Computed values

A neutral Ge vacancy (next to 4 Ge) in Ge7C (space group P-43m) (32-atom cell, Ge-rich) was studied in DFT (PBEsol), where its formation energy equals 1.2 eV.
Within DFT (PBEsol), CoPd (space group P-6m2) is found to have a lattice constant a of 2.658 Å, a lattice constant c of 4.193 Å, a density of 10.70 g/cm³, a mean distance to the nearest neighbour of 2.598 Å and a shortest distance between two atoms of 2.598 Å.
Within DFT (PBEsol), a sheet of ScFeCl6 (remark: doubtful: it includes the strain energy of another functional's geometry) is found to have a formation energy of -1.5 eV per atom.
Within DFT (PBEsol), ordered In0.8Ga0.2Sb0.6As0.4 (space group Cm) is found to have a formation energy of -0.1 eV per atom.
BaFe2PAs (space group I4mm) was studied in SevenNet-l3i5 (machine-learned potential), where its shear modulus (Hill average) equals 36.55 GPa, its Young's modulus (Hill average) equals 94.21 GPa, its elastic constant C11 equals 154.9 GPa, its elastic constant C12 equals 49.53 GPa, its elastic constant C13 equals 51.77 GPa and its elastic constant C33 equals 83.17 GPa.
When K (Im-3m) is measured, the volume is 75.62 Å³/atom (diffraction). Within RPBE, face-centered cubic potassium is found to have a volume of 79 Å³ per atom.
A (10-10) film of MnPdGe (about 10 Å thick) was studied in DFT (LDA), where its density of states within about 0.2 eV of the Fermi level equals 0.527 states/eV per atom, its spin polarisation near the Fermi level equals -35.30 % and its largest spin moment on one atom equals 3.363 μB.
Within r2SCAN+D3(BJ)-ATM, a neutral H interstitial (H_i) in Bi2SO5 (space group Aem2) (32-atom supercell, referenced to the pure elements) (remark: doubtful: it includes the strain energy of another functional's geometry) is found to have a formation energy of 2.6 eV.
Within DFT (PBEsol), the PdNiSi2(010) surface (space group Pmn2_1) (5.4 Å thick) is found to have a mean distance to the nearest neighbour of 2.328 Å, a distance between the film's outermost nuclei of 4.236 Å and a shortest distance between two atoms of 2.266 Å.
Within r2SCAN+D3(BJ)-ATM, a neutral Sc-site vacancy (V_Sc) (site 1 of 2) in ordered Sc0.75Al0.25N (space group R-3m) (simulation box of 32 atoms) (remark: doubtful: the moment doesn't fit the electron count, so bands are partly filled on this k-mesh) is found to have a net spin moment of the cell of 2.017 μB and a largest spin moment on one atom of 0.251 μB.
the ordered Si0.5Ge0.5(100) surface (space group Iba2) (13.5 Å thick hydrogen-passivated film) was studied in DFT (PBEsol), where its surface energy relative to the bulk and H2 molecules equals 0.241 J/m².
Within WC, the ordered In0.5Al0.5As(10-10) surface (space group P-3m1) (13.3 Å thick) (remark: doubtful: it includes the strain energy of another functional's geometry) is found to have a surface energy of 0.7 J/m².